When Hf3C2 (space group P6_3/mmc, no. 194) (at 1.5 GPa) is calculated with DFT-r2SCAN, the cell volume per atom is 15 Å³ per atom.
We ran SCAN on magnesium silicon nitride (space group P3m1, no. 156) (at 12 GPa) and found that its calculated direct gap Eg,dir is 2.558 eV. Experimentally, MgSiN2 (Pna21) has a smallest direct gap of 6.35 eV (film, optical transmittance).
We ran DFT (LDA) on Ba2FeMoSe6 (space group I4/m, no. 87) (at 1.5 GPa) (remark: doubtful) and found that its N(E) within ~0.2 eV of EF is 0.605 states/eV per atom, its DOS spin polarization near EF is -62.66 % and its largest on-site spin moment is 2.322 μ_B.
When Ca2HfSnO6 (space group Fm-3m) is calculated with DFT-PBEsol, the E_form is -2.8 eV/atom.
When CdSiNSb (space group P3m1, no. 156) (under uniaxial strain of +1.5% in the [1-100] direction, other dimensions fixed) is calculated with DFT-PBE, the softest optical mode frequency at q = 0 (negative if unstable) is 65.39 cm^-1.
We ran DFT-PBE on NiAs-type aluminum monophosphide and found that its softest optical mode frequency at q = 0 (negative if unstable) is 183.6 cm^-1.
When BaZr3O6 (space group P4/mmm) (on the lattice of BaTi3O6) is calculated with DFT-PBEsol (remark: doubtful: the cells may be in different spin or electronic states, so their differences needn't come from the stated change), the N(E) within ~0.2 eV of EF is 0.471 states/eV per atom.
When Cu2ScAlO4 (space group C2/m, no. 12) is calculated with DFT-PBE, the avg. NN distance at the Sc site (6 neighbors) is 2.112 Å.
We ran DFT (LDA) on TaMoPt2Se8 (space group P-6m2) (-0.8% uniaxial strain along [1-100]) and found that its N(E) within ~0.4 eV of EF is 0.537 states/eV per atom.
We ran MS2 on Ti4Nb2C3N3 (space group Pm, no. 6) ((001) biaxial strain, ε = +0.8%) and found that its N(E) within ~0.4 eV of EF is 0.320 states/eV per atom.
We ran MACE-MPA-0 (machine-learned potential) on Hf2SnGeO8 (space group Cmmm, no. 65) ((001) biaxial strain, ε = +0.5%) and found that its cell volume per atom is 12 Å³ per atom.
We ran DFT-r2SCAN on PbTi2SnS6 (space group P4/mmm, no. 123) (remark: doubtful) and found that its N(E) within ~0.2 eV of EF is 0.188 states/eV per atom.
When La2PtO4 (space group I4/mmm, no. 139) is calculated with vdW-DF-cx, the cell volume per atom is 15 Å³ per atom.
We ran DFT-PBE on a 2D sheet of CdZnCl4 (strained +1% along both in-plane axes) and found that its calculated direct gap Eg,dir is 3.984 eV.
We ran rigid-ion Morse (force field) on GeSi3O8 (space group Cmmm) (-0.8% biaxial strain in the (001) plane) and found that its strain energy per atom is 1.507 meV per atom and its average in-plane stress (tensile positive) is -3.599 GPa.
When yttrium nickel borocarbide (space group I4/mmm, no. 139) is calculated with SCAN, the calculated energy band gap is 0.0 eV. When it is measured, the band gap is 0 eV (a metal, no gap).